Simulation summary

| formula | symmetry | case | functional | remark | result | measured |
|---|---|---|---|---|---|---|
| spinel cadmium aluminate | - | - | LDA | - | E_form -2.96 eV per atom | formation enthalpy = -1917 kJ/mol (298 K, Kubaschewski's thermochemical tables) |
| CuPt-ordered In2AsSb | R3m | (11-20) surface, 8.9 Å film | WC | - | computed band gap 0.78 eV | InAs0.50Sb0.50 (alloy, zinc blende, F-43m): band gap = 0.11 eV (film, 5 K, magneto-infrared transmission) |
| Ga3InAl2AsN5 | P3, trigonal | - | PET-MAD-S 1.6 (machine-learned potential) | - | volume 13.1 Å³/atom | - |
| PtZrGe2 | Pmn2_1, orthorhombic | (100) surface, 4.1-Å-thick slab | PBE | doubtful: it includes the strain energy of another functional's geometry | surface energy σ 1.10 J/m² | - |
| rh-indium oxide | - | (10-11) surface, 4.6-Å-thick slab | PBE | - | surface energy σ 1.03 J/m² | - |
| zinc-blende tin carbide | F-43m, cubic | (110) surface, film thickness: 10.8 Å, termination: H | r2SCAN | - | electron affinity χ 2.74 eV | - |
| MoPt2-type Ni2V | - | (100) surface, 6.2-Å-thick slab | PBEsol | - | density of states within about 0.2 eV of the Fermi energy 1.174 states/eV per atom | - |
| ZnGa2S4 | I-42m | (101) surface, 18.6 Å film | HSE06+D4 | - | IP 7.00 eV | - |
| NbSSe | P-3m1, trigonal | freestanding sheet, 1-layer slab | PBEsol | - | density of states within about 0.2 eV of the Fermi energy 0.899 states/eV per atom | - |
| MgO | Fm-3m | (001) surface, 12.6 Å film | PW91 | - | surface energy σ 0.91 J/m² | surface energy = 1.2 J/m² ((001) face, extrapolated to 0 K, cleavage or contact angle) |
| lonsdaleite germanium | - | (0001) surface, film thickness: 9.9 Å, termination: H | HSE03 | - | computed minimum direct band gap 0.775 eV | - |
| KF (potassium fluoride) | Fm-3m, cubic | (110) surface, 16.9-Å-thick slab | PBE | doubtful: it includes the strain energy of another functional's geometry | surface energy σ 0.39 J/m² | - |
| Sn2PbO3 | P2_1/m, monoclinic | Au replacing Sn (Au_Sn) (site 2 of 2), 1 of 8 replaced | PBE+D3(BJ) | - | unit cell dimension a 4.874 angstrom; unit cell dimension b 3.746 angstrom; c-axis lattice parameter 12.05 angstrom; mean dopant–neighbour distance over the 4 closest atoms 2.580 angstrom; change in average atomic volume -1.104 % | - |
| ordered Ge0.5Sn0.5O2 | P2_1/c, monoclinic | (001) surface, 10.3-Å-thick slab | PBE | - | IP 7.20 eV | - |
| monoclinic triiron tetraselenide | C2/m, monoclinic | - | PBE | - | volume 16.4 Å³/atom | volume = 17.70 Å³/atom (diffraction) |
| ordered W0.5Mo0.5 | Cmmm, orthorhombic | (010) surface, 13.4-Å-thick slab | LDA | - | E_vac − E_F 4.97 eV | - |